{"formula": "Rh2Al2ZnO7(10-10) surface", "sg": "P6_3mc", "xc": "DFT (r2SCAN)", "E_vac − E_F [eV]": 5.67}
{"formula": "Ga2Zr(0 0 1) surface", "sg": "P4/nmm", "xc": "DFT (r2SCAN)", "E_vac − E_F [eV]": 4.03}
{"formula": "LuAsTe(0 1 0) surface", "sg": "Cmcm", "xc": "DFT (PBE)", "E_vac − E_F [eV]": 5.68}
{"formula": "AlHfB4(0001) surface", "sg": "P6/mmm", "xc": "DFT (r2SCAN)", "E_vac − E_F [eV]": 4.35}
{"formula": "PdBa(11-20) surface", "sg": "P6_3/mmc", "xc": "DFT (PBE)", "E_vac − E_F [eV]": 2.40}
{"formula": "bcc molybdenum(3 1 0) surface", "xc": "DFT (PBE)", "E_vac − E_F [eV]": 3.85, "lab value": "work function 4.13 eV ((310) face, relative to emitter average, field emission)"}
{"formula": "CuBaAs(10-12) surface", "sg": "P6_3/mmc", "xc": "DFT (PBE)", "E_vac − E_F [eV]": 2.86}
{"formula": "BaSr2Pd3", "sg": "Cmcm", "case": "(010) surface", "xc": "r2SCAN+rVV10", "E_vac − E_F [eV]": 2.21}
{"formula": "beta-NiZrH(1 5 0) surface", "sg": "Cmcm", "case": "no spin", "xc": "r2SCAN+rVV10", "E_vac − E_F [eV]": 3.99}
{"formula": "ZrHg3", "sg": "Pm-3m", "case": "(111) surface", "xc": "DFT (PBE)", "E_vac − E_F [eV]": 4.08}
{"formula": "fcc copper(1 0 0) surface", "xc": "DFT (r2SCAN)", "E_vac − E_F [eV]": 4.56, "lab value": "work function 4.59 eV (fcc, single crystal, (100) face, photoemission)"}
{"formula": "YSrTe2(10-17) surface", "sg": "R-3m", "xc": "DFT (PBE)", "E_vac − E_F [eV]": 2.96}
{"formula": "Sn3CuRu2Nb3(0 1 0) surface", "sg": "Imm2", "xc": "DFT (r2SCAN)", "E_vac − E_F [eV]": 4.48}
{"formula": "Pd2Ba2As(1 1 0) surface", "sg": "Immm", "xc": "DFT (r2SCAN)", "E_vac − E_F [eV]": 1.65}
{"formula": "nickel polonide(11-20) surface", "sg": "P6_3/mmc", "case": "no spin", "xc": "r2SCAN+rVV10", "E_vac − E_F [eV]": 4.34}
{"formula": "Pd2BaAs2(0 0 1) surface", "sg": "P4/mmm", "xc": "DFT (r2SCAN)", "E_vac − E_F [eV]": 1.97}
{"formula": "BeIr(0 1 0) surface", "sg": "Cmcm", "xc": "DFT (PBE)", "E_vac − E_F [eV]": 5.00}
{"formula": "Ir3Ge7", "sg": "Im-3m", "case": "(111) surface", "xc": "DFT (r2SCAN)", "E_vac − E_F [eV]": 4.41}
{"formula": "HfPoSe", "sg": "Pnma", "case": "(001) surface", "xc": "DFT (r2SCAN)", "E_vac − E_F [eV]": 4.61}
{"formula": "Be6CuNi(11-20) surface", "sg": "P-6m2", "case": "no spin", "xc": "DFT (PBE)", "E_vac − E_F [eV]": 4.54}
{"formula": "SrPd2P2", "sg": "I4/mmm", "case": "(103) surface", "xc": "DFT (PBE)", "E_vac − E_F [eV]": 3.78}
{"formula": "Al12Re(1 1 0) surface", "sg": "Im-3", "xc": "DFT (r2SCAN)", "E_vac − E_F [eV]": 4.13}
{"formula": "Y2ScRu2", "sg": "I4/mmm", "case": "(001) surface", "xc": "DFT (r2SCAN)", "E_vac − E_F [eV]": 2.92}
{"formula": "fcc lanthanum(2 1 1) surface", "sg": "Fm-3m", "xc": "DFT (PBE)", "E_vac − E_F [eV]": 3.00, "lab value": "La (P63/mmc): work function 3.5 eV (photoelectric measurement)"}